Simulation summary

PET-MAD-S 1.6 (machine-learned potential) predicts that ordered K₀.₅Na₀.₅I in R-3m ((0001)-plane biaxial strain: +3%, cell clamped out of plane) (remark: without LO-TO splitting) has a highest Γ-point phonon frequency of 139 cm-1. PET-OMat-S (machine-learned potential) gives SiGe in P63mc (-4.5% biaxial strain in the (0001) plane, other dimensions held) (remark: without LO-TO splitting) a highest Γ-point phonon frequency of 525 cm-1. As measured, Si0.5Ge0.5 (diamond-type random alloy, Fd-3m) has a highest zone-centre phonon of 490 cm⁻¹ (film, 300 K, Raman scattering). r2SCAN+D3(BJ)-ATM predicts that rock-salt TiN in Fm-3m (remark: without LO-TO splitting) has a highest Γ-point phonon frequency of 530 cm-1. GGA-PBE gives alpha-BiLi (at a pressure of 2 GPa) (remark: without LO-TO splitting) a highest Γ-point phonon frequency of 284 cm-1. PBEsol+D3(BJ) predicts that a free-standing 2D crystal of BSb (remark: without LO-TO splitting) has a highest Γ-point phonon frequency of 718 cm-1. DFT-LDA gives ordered CdSe₀.₅Te₀.₅ in P3m1 ((11-20)-plane biaxial strain: -1.5%, cell clamped out of plane) (remark: without LO-TO splitting) a highest Γ-point phonon frequency of 193 cm-1. r²SCAN predicts that In₂Sn₃O₆ in I4/mmm (remark: without LO-TO splitting) has a highest Γ-point phonon frequency of 601 cm-1. PET-OMat-S (machine-learned potential) predicts that HfVCN in R3m (remark: without LO-TO splitting) has a highest Γ-point phonon frequency of 660 cm-1. GGA-PBE gives Al₂NiRh in P4/mmm (at a pressure of 6 GPa) (remark: without LO-TO splitting) a highest Γ-point phonon frequency of 406 cm-1. GGA-PBEsol gives LuLaF₆ in P2/m (remark: without LO-TO splitting) a highest Γ-point phonon frequency of 448 cm-1. PET-OMAD-S (machine-learned potential) gives AlN in P63mc (on the lattice of NbN) (remark: without LO-TO splitting) a highest Γ-point phonon frequency of 672 cm-1. In experiments on AlN (F-43m), the highest zone-centre phonon is 646 cm⁻¹ (film, infrared spectroscopic ellipsometry). MACE-MPA-0 (machine-learned potential) gives NiCoPd in P-6m2 (remark: without LO-TO splitting) a highest Γ-point phonon frequency of 242 cm-1. GGA-PBE gives Pb4SSe3 in P4/mmm (remark: without LO-TO splitting) a highest Γ-point phonon frequency of 167 cm-1. PET-OMat-S (machine-learned potential) gives rammelsbergite (NiAs₂) in Pnnm (+1.2% axial strain in the [010] direction) (remark: without LO-TO splitting) a highest Γ-point phonon frequency of 280 cm-1. PET-MAD-S 1.6 (machine-learned potential) gives Pb₄IrPd₃La₂ in P4mm (remark: without LO-TO splitting) a highest Γ-point phonon frequency of 177 cm-1. PET-OMat-S (machine-learned potential) gives ordered Ru₃Ge₀.₅Sn₀.₅ in R-3m (remark: without LO-TO splitting) a highest Γ-point phonon frequency of 287 cm-1.